Mo7Co6 (space group R-3m), +1.5% uniaxial strain parallel to [1-100] by EAM (force field) -> atomic volume 14 A^3/atom
AuBiTe (space group C2/c), +0.8% (001) biaxial strain by DFT-PBEsol (remark: doubtful: it relaxed to a cell whose proportions differ from the given one's by over 8%) -> atomic volume 27 A^3/atom
MoRu2Zn (space group Fm-3m) by DFT-PBEsol -> atomic volume 14 A^3/atom
Mg2V2O7 (space group P-1) by DFT-PBEsol -> atomic volume 12 A^3/atom [lab value: volume 12.13 Å³/atom (diffraction)]
MgSnO2 (space group Pmmn) by SevenNet-0 (machine-learned potential) -> atomic volume 15 A^3/atom
VAl4 (space group I4/m) by PET-OMat-S (machine-learned potential) -> atomic volume 15 A^3/atom
ordered Hg0.75Zn0.25S0.5Se0.5 (space group Cmm2) by PET-MAD-S 1.6 (machine-learned potential) -> atomic volume 26 A^3/atom
In3Y4Fe2 (space group P2/m) by DFT-PBEsol -> atomic volume 22 A^3/atom
LuPd5Al4 (space group P4/mmm) by PET-OMat-S (machine-learned potential) -> atomic volume 16 A^3/atom
oxammite (C2H10N2O5), external pressure of 8 GPa by r2SCAN+D3(BJ) -> atomic volume 6 A^3/atom [lab value: C2H10N2O5 (P21212) at ambient pressure: volume 8.12 Å³/atom (diffraction)]
CdBr2 (space group I-42d) by GAM -> atomic volume 38 A^3/atom
SbSc3Se6 (space group P21/m) by rev-vdW-DF2 -> atomic volume 24 A^3/atom
HgCoC4N4Se4 (space group I-4), -0.8% biaxial strain in the (001) plane by DFT-HSE06 -> atomic volume 25 A^3/atom [lab value: unstrained HgCoC4N4Se4 (I-4): volume 21.00 Å³/atom (213 K, diffraction)]
Sr2Ti2Sb2OF2 (space group I4/mmm), +2.25% biaxial strain in the (001) plane by DFT-PBEsol -> atomic volume 19 A^3/atom
ordered Cd0.8Mg0.2S0.8Te0.2 (space group Imm2) by DFT-PBEsol -> atomic volume 26 A^3/atom
Sn6Si3C (space group I-4m2), external pressure of 2 GPa by PET-MAD-S 1.6 (machine-learned potential) -> atomic volume 25 A^3/atom
Hf3CdC2 (space group P63/mmc), +1.6% (11-20) biaxial strain by PET-OMAD-S (machine-learned potential) -> atomic volume 16 A^3/atom
Zn2Y (space group Fd-3m) by PET-OMat-S (machine-learned potential) -> atomic volume 19 A^3/atom
SrPtTl6 (space group P4/mmm) by MACE-MPA-0 (machine-learned potential) (remark: doubtful: it relaxed to a cell whose proportions differ from the given one's by over 8%) -> atomic volume 31 A^3/atom
LaScAl2O6 (space group P4/mmm), external pressure of 6 GPa by DFT-PBEsol -> atomic volume 10 A^3/atom
CuAlSnSe4 (space group I-4) by rVV10 -> atomic volume 26 A^3/atom
C3H3N7S3 (space group P-1), at 3 GPa by r2SCAN+rVV10 -> atomic volume 12 A^3/atom
Ag8Pb (space group I4/mmm) by DFT-r2SCAN -> atomic volume 18 A^3/atom
Te (space group R-3), external pressure of 1.5 GPa by PET-OMat-S+D3(BJ) (machine-learned potential) -> atomic volume 31 A^3/atom [lab value: Te (P3121) at ambient pressure: volume 34.00 Å³/atom (diffraction)]